DFT results

compound & symmetry & case & observed & theory & remark & atomic volume [A^3/atom] \\
\hline
NiGe₂ (nickel digermanide) & I4/mmm & - & - & DFT (PBEsol) & - & 15 \\
Pb₂ZnHgTe₄ & P2/m & - & - & PET-OMAD-S (machine-learned potential) & - & 29 \\
RbTlCu₄Cl₄I₂ & Pm & - & - & DFT (PBEsol) & - & 25 \\
AsS (arsenic monosulfide) & C2/c & - & volume = 25.07 Å³/atom (diffraction) & rev-vdW-DF2 & - & 24 \\
VRuCoCd & P4mm & - & - & r2SCAN meta-GGA & - & 14 \\
C₃Se₈ & P1̄ & - & - & HSE06+D3 & - & 25 \\
MnNi₂ & P2₁/m & uniaxial strain ε = -1.5% along [100] & - & SevenNet-0 (machine-learned potential) & - & 11 \\
AlYMg2 & Fm-3m & - & - & DFT (PBEsol) & - & 22 \\
SrCu2GeS4 & P3221 & +1.5% uniaxial strain along [11-20] & unstrained SrCu2GeS4 (P32): volume = 20.81 Å³/atom (diffraction) & DFT (PBEsol) & - & 20 \\
CuAu-ordered Ga₂PAs & - & (001) in-plane biaxial strain of +2% & - & r2SCAN+rVV10 & - & 22 \\
CoIrGe₂ & P2₁ & - & - & DFT (PBEsol) & - & 13 \\
La3Cu2 & I4/mmm & - & - & r2SCAN meta-GGA & - & 27 \\
Rh₂B₃ & P6₃/mmc & - & - & DFT-LDA & - & 9 \\
Ga₅Al₃As₈ & R3m & uniaxial strain ε = +1% along [112̄0] & - & r2SCAN meta-GGA & - & 23 \\
Ba₂Sr₂SnS₅ & P1 & P1 ordering, 50% unlike pairs & - & PET-OMat-S (machine-learned potential) & - & 30 \\
Cs₂Rb₂HgSb₂ & R3̄m & - & - & PET-MAD-S 1.6 (machine-learned potential) & - & 53 \\
ZrNiGe4 & P4/mmm & +2% biaxial strain in the (001) plane & - & MACE-MPA-0 (machine-learned potential) & doubtful: it relaxed to a cell whose proportions differ from the given one's by over 8% & 19 \\
CrSi2 & Fddd & - & CrSi2 (P6422): volume = 12.02 Å³/atom (diffraction) & HSE06 hybrid DFT & - & 11 \\
Y₂Ag₂MgGa₂ & P1̄ & C2/m ordered phase & - & r2SCAN meta-GGA & - & 21 \\
ScPd6Sb & P4/mmm & +2.4% biaxial strain in the (100) plane & - & DFT (PBEsol) & - & 16 \\
C₄Si & R3m & uniaxial strain ε = +1.2% along [0001] & - & PET-MAD-S 1.6+D3(BJ) (machine-learned potential) & - & 8 \\
Al3BNAs3 & Cm & - & - & DFT (PBEsol) & - & 17 \\
Sc2Ni6B & Fm-3m & - & - & DFT-LDA & - & 11 \\
Ti₂Cu₃ & Cmcm & - & Ti2Cu3 (I4/mmm): volume = 13.77 Å³/atom (diffraction) & DFT (PBEsol) & - & 13 \\